Calculated properties

crystal	symmetry	case	functional	remark	calculated band gap [eV]	expt.
tantalum (Ta)	Im-3m	ε$_{biax}$ = +1% in the (111) plane	HSE	-	0.00	unstrained Ta (Im-3m): band gap = 0 eV (a metal, no gap)
C$_{6}$H$_{7}$N$_{3}$O$_{3}$	P2$_{1}$/c	ε$_{biax}$ = +0.8% in the (001) plane	RS-DDH	-	5.83	-
K2MnGeF6	R-3	+2% biaxial strain in the (0001) plane	GW (G₀W₀@HSE06)	-	5.79	-
Zn$_{2}$CdO$_{3}$	P3m1	ε$_{biax}$ = +1.5% in the (10-10) plane	revPBE0	-	1.82	-
HgZnSe2	Pmc21	-	revPBE0	-	1.64	-
Mn$_{4}$Se$_{2}$STe	I-42m	-	GGA-PBEsol	not the ground state	0.00	-
SrAu4Bi4	I4/m	-	r²SCAN	-	0.00	-
V$_{5}$Te$_{2}$	I4/mmm	in the unit cell of V$_{5}$Se$_{2}$	DFT-LDA	-	0.00	-
NbHf$_{3}$CN$_{3}$	Amm2	-	PBEsol+DMFT	-	0.00	-
TiNaSe$_{4}$	P2$_{1}$/c	ε$_{biax}$ = +1% in the (010) plane	DFT-LDA	-	0.78	-
GaAl$_{2}$Zn$_{3}$Co$_{6}$	Cmmm	-	HSE	-	0.00	-
Cs2YScSe4	P-3m1	+1.2% biaxial strain in the (11-20) plane	HSE	-	2.46	-
SnZnAg$_{2}$S$_{3}$Te	Cm	strained +1.5% in shear between [100] and [010]	HSE	-	0.96	-
W$_{2}$ZrTaC$_{3}$	R3m	-	r²SCAN	-	0.00	-
NbRu4Ge3	I4/mmm	-	DFT-LDA	-	0.00	-
V$_{4}$ZrHf	Cm	-	r2SCAN+SOC	-	0.00	-